Simulation summary

Task: estimate the HSE06, corrected for spin-orbit coupling result for orthorhombic SbSBr (antimony sulfobromide) (#62).
Answer: calculated band gap 2.3 eV
Experimentally, it has a band gap of 2.22 eV (SbSI type).

Task: estimate the MS2 result for powellite (calcium molybdate).
Answer: elastic stiffness constant C33 126 GPa, elastic stiffness constant C44 34.9 GPa and elastic stiffness constant C66 43.6 GPa
Measurements on it find a C33 of 126 GPa (single crystal, 293 K), a C44 of 36.9 GPa (tetragonal 4/m, single crystal) and a C66 of 45 GPa (tetragonal 4/m, single crystal).

Q: What does DD-RSH-CAM with spin-orbit coupling give for BiTeI (P3m1) (on the r2SCAN+rVV10 structure)?
A: The calculated direct gap Eg^dir is 0.63 eV.
Measurements on BiTeI (P-3m1) find a band gap of 0.38 eV.

Task: estimate the r2SCAN+D4 result for tarapacaite (potassium chromate(VI)).
Answer: volume 16 Å³/atom
As measured, it has a volume of 16.84 Å³/atom (diffraction).

Task: estimate the LAK result for orthorhombic Be₄Si₂O₇(OH)₂ (#36).
Answer: volume 9 Å³/atom
Measurements on it find a volume of 8.94 Å³/atom (diffraction).

Q: What does PBE give for orthorhombic molybdic oxide (remark: it relaxed far from the starting structure)?
A: The volume is 15 Å³/atom.
In experiments on it, the volume is 12.69 Å³/atom (diffraction).

Task: estimate the r2SCAN+D4 result for hexagonal Laves phase LaOs₂.
Answer: magnetic moment 0.0 μB per atom

Task: estimate the LDA result for monoclinic CdP₄ (cadmium tetraphosphide) (#14).
Answer: cell parameter a 5.172 Å, b lattice parameter 5.075 Å, lattice parameter c 7.541 Å and beta 99.34 deg
Experimentally, it has a = 5.27, b = 5.19, c = 7.66 Å (X-ray diffraction, on the paper's own axes).

Q: What does optB86b-vdW give for CsMnBr3 (P63/mmc)?
A: The incompressibility is 18 GPa.

Task: estimate the revPBE+D3 result for CsCl-type LaAg.
Answer: elastic stiffness constant C33 63.7 GPa, elastic stiffness constant C44 27.3 GPa and elastic stiffness constant C66 27.3 GPa
As measured, it has a C44 of 20.9 GPa (270 K, elastic constant measurement).

Task: estimate the HSE06 result for braunite (Mn₇SiO₁₂).
Answer: calculated direct gap Eg^dir 1.85 eV

Q: What does r2SCAN give for monoclinic NaB₃O₅ (sodium triborate) (#14)?
A: The cohesive energy (Ec) is 6.28 eV atom⁻¹.

Q: What does HSEsol give for monoclinic ordered Ba₀.₆Sr₀.₄TiO₃ (#12)?
A: The ΔEf is -3.4 eV atom⁻¹.

Task: estimate the HISS result for VMoO5 (P4/n) (on the r2SCAN+U+rVV10 structure).
Answer: calculated direct gap Eg^dir 4.41 eV
Experiment gives it an optical gap of 0.9 eV (direct allowed plot, lower of two edges, photoacoustic spectroscopy).

Task: estimate the BLYP result for orthorhombic CsTbCdSe₃ (#63).
Answer: cell parameter a 4.410 Å, b lattice parameter 16.836 Å and lattice parameter c 11.512 Å
As measured, CsTbCdSe3 (Cmcm) has a = 4.261, b = 15.832, c = 11.11 Å (153 K, diffraction, on the paper's own axes).

Task: estimate the HSEsol result for LiNb3O8 (P21/c).
Answer: cell parameter a 7.410 Å, b lattice parameter 4.983 Å, lattice parameter c 15.183 Å and beta 107.48 deg
In experiments on LiNb3O8 (P21/c), a = 7.459, b = 5.034, c = 15.27 Å (crystal structure determination, on the paper's own axes).

Q: What does PBE give for C15 HfMo₂?
A: The magnetic moment is 0.0 μB per atom.

Q: What does QSGW give for sillenite Bi₁₂TiO₂₀ (structure from r2SCAN relaxation)?
A: The calculated band gap is 4.7 eV.
Experiment gives it a band gap of 3.1 eV (sillenite, single crystal).

Task: estimate the BLYP result for orthorhombic Eu₃In₂P₄ (#58).
Answer: Eu spin magnetic moment ms 6.79 μB

Q: What does HSE06+D3 give for orthorhombic Th₂S₃ (thorium sesquisulfide) (#62)?
A: The volume is 22 Å³/atom.
In the lab, it shows a volume of 23.61 Å³/atom (diffraction).

Task: estimate the LDA result for cubic CeAl₂ (cerium dialuminide) (#227).
Answer: G (polycrystalline average) 45.3 GPa, aggregate Young's modulus 115 GPa, isotropic Poisson's ratio 0.266, elastic stiffness constant C11 175 GPa, elastic stiffness constant C12 34.9 GPa and elastic stiffness constant C13 34.9 GPa
Experimentally, it has a Poisson's ratio of 0.168.

Q: What does HSE06 with spin-orbit coupling give for hexagonal lanthanum oxysulfide (structure from r2SCAN relaxation)?
A: The calculated direct gap Eg^dir is 4.38 eV.

Q: What does OFR2 give for Cd4As2I3 (Pa-3)?
A: The cell parameter a is 12.987 Å.
In the lab, it shows a = 12.993 Å (diffraction).

Q: What does B3LYP give for beta-pyrochlore CsOs₂O₆?
A: The ΔEf is -1.3 eV atom⁻¹.

Task: estimate the HSE06 result for cubic potassium niobium oxide.
Answer: calculated direct gap Eg^dir 3.56 eV

Q: What does PBE+D3 give for monoclinic Pb₄FeSb₆S₁₄ (#14) (remark: D3 may have made this false)?
A: The cell parameter a is 3.967 Å, the b lattice parameter is 18.893 Å, the lattice parameter c is 15.597 Å and the beta is 92.14 deg.

Q: What does revPBE+D3 give for B2 ScRh (Pm-3m)?
A: The volume is 16 Å³/atom.
When ScRh (Pm-3m) is measured, the volume is 16.45 Å³/atom (diffraction).

Q: What does r2SCAN+D4 give for inverse Heusler Fe₂CoGa?
A: The ΔEf is -0.1 eV atom⁻¹.

Q: What does r2SCANh give for BaCrO4 (Pnma) (on the r2SCAN structure)?
A: The calculated band gap is 4.1 eV.
As measured, BaCrO4 (Pnma) has a band gap of 2.63 eV.

Task: estimate the revPBE+D3 result for rutile zinc difluoride (#136) (remark: without LO-TO splitting).
Answer: highest Γ-point phonon frequency 492 cm⁻¹
In the lab, it shows a highest zone-centre phonon of 522 cm⁻¹ (polarized Raman scattering at room temperature).

Task: estimate the vdW-DF2 result for ZnTe (F-43m).
Answer: volume 32 Å³/atom
As measured, it has a volume of 28.22 Å³/atom (diffraction).

Q: What does optB86b-vdW give for trigonal Bi₄GeTe₇ (#164)?
A: The volume is 33 Å³/atom.